Computed values

Q: What does RPBE give for NiPtFe2 (P4/mmm, no. 123) (superlattice with a 3 + 3 repeat)?
A: The DOS near E_F (about ±0.4 eV) is 0.804 states/eV per atom, the near-E_F spin polarization is -52.42 % and the maximum local spin moment is 2.865 Bohr magnetons.

Task: estimate the DFT (PBEsol) result for rock-salt CrN (Fm-3m) (remark: not the ground state).
Answer: DOS near E_F (about ±0.4 eV) 1.019 states/eV per atom, near-E_F spin polarization 48.32 % and maximum local spin moment 1.584 Bohr magnetons
Measurements on it find an ordered moment of 2.4 μB (for Cr, in the orthorhombic phase below the Néel point, by neutron diffraction).

Q: What does r2SCAN+D3(BJ) give for TaNbW2S4Se4 (Pm) (2 + 2 superlattice)?
A: The DOS near E_F (about ±0.4 eV) is 0.400 states/eV per atom.

Q: What does SCAN give for hexagonal Co3N?
A: The DOS near E_F (about ±0.4 eV) is 0.881 states/eV per atom, the near-E_F spin polarization is -62.23 % and the maximum local spin moment is 1.250 Bohr magnetons.

Q: What does rSCAN give for PtSeTe (P3m1, no. 156)?
A: The DOS near E_F (about ±0.4 eV) is 0.293 states/eV per atom.

Task: estimate the RPBE result for FePt2Ni (P4/mmm, no. 123).
Answer: DOS near E_F (about ±0.4 eV) 0.872 states/eV per atom, near-E_F spin polarization -48.58 % and maximum local spin moment 3.165 Bohr magnetons

Task: estimate the DFT (PBE) result for Li2Mg2BiAs (P21/m) (2 + 2 superlattice).
Answer: DOS near E_F (about ±0.4 eV) 0.130 states/eV per atom

Q: What does DFT (PBE) give for Ni2AgCuSn4 (P2/m, no. 10)?
A: The DOS near E_F (about ±0.4 eV) is 0.477 states/eV per atom.

Task: estimate the RPBE result for Li2HfV (Pmmm, no. 47).
Answer: DOS near E_F (about ±0.4 eV) 0.808 states/eV per atom

Task: estimate the DFT (PBEsol) result for ε-TaN (P-62m, no. 189).
Answer: DOS near E_F (about ±0.4 eV) 0.111 states/eV per atom

Task: estimate the DFT-LDA result for HfCo2Ge (P4/mmm).
Answer: DOS near E_F (about ±0.4 eV) 0.779 states/eV per atom

Q: What does r2SCAN meta-GGA give for Ni2MnFe (P-6m2) (1 + 1 superlattice)?
A: The DOS near E_F (about ±0.4 eV) is 0.819 states/eV per atom, the near-E_F spin polarization is -41.16 % and the maximum local spin moment is 3.052 Bohr magnetons.

Q: What does r2SCAN meta-GGA give for CoFe (P-6m2, no. 187)?
A: The DOS near E_F (about ±0.4 eV) is 1.084 states/eV per atom and the near-E_F spin polarization is -79.12 %.

Task: estimate the r2SCAN+rVV10 result for PdNiGeSi (Pm, no. 6).
Answer: DOS near E_F (about ±0.4 eV) 0.270 states/eV per atom

Task: estimate the DFT (PBEsol) result for CoCuIn (P3m1, no. 156).
Answer: DOS near E_F (about ±0.4 eV) 1.011 states/eV per atom, near-E_F spin polarization -60.63 % and maximum local spin moment 1.479 Bohr magnetons

Q: What does DFT (PBE) give for Ni2GeSi (P21)?
A: The DOS near E_F (about ±0.4 eV) is 0.442 states/eV per atom.

Q: What does DFT (PBEsol) give for Ti2HfSiS8 (Pmma, no. 51) (superlattice with a 2 + 2 repeat)?
A: The DOS near E_F (about ±0.4 eV) is 0.165 states/eV per atom.

Q: What does DFT (PBEsol) give for FeCo2CSn (P4/mmm, no. 123)?
A: The DOS near E_F (about ±0.4 eV) is 0.921 states/eV per atom, the near-E_F spin polarization is -5.23 % and the maximum local spin moment is 0.546 Bohr magnetons.

Q: What does DFT (PBE) give for Ti2TaNbRu4 (P4/mmm) (2 + 2 superlattice)?
A: The DOS near E_F (about ±0.4 eV) is 0.712 states/eV per atom.

Q: What does PW91 give for AgAu (P4/mmm, no. 123) (superlattice with a 1 + 1 repeat) (remark: doubtful: the k-mesh, or the interpolation on it, may be too coarse)?
A: The DOS near E_F (about ±0.4 eV) is 0.288 states/eV per atom.

Q: What does DFT (PBEsol) give for WRe3 (P-6m2, no. 187)?
A: The DOS near E_F (about ±0.4 eV) is 0.964 states/eV per atom.

Q: What does DFT (PBEsol) give for PtCoSi2 (Pmc2_1, no. 26)?
A: The DOS near E_F (about ±0.4 eV) is 0.266 states/eV per atom.

Q: What does DFT (PBEsol) give for AlInGa2Sb4 (P222) (1 + 1 superlattice)?
A: The DOS near E_F (about ±0.4 eV) is 0.401 states/eV per atom.

Task: estimate the TPSS result for MoGeSi (I4mm, no. 107).
Answer: DOS near E_F (about ±0.4 eV) 0.179 states/eV per atom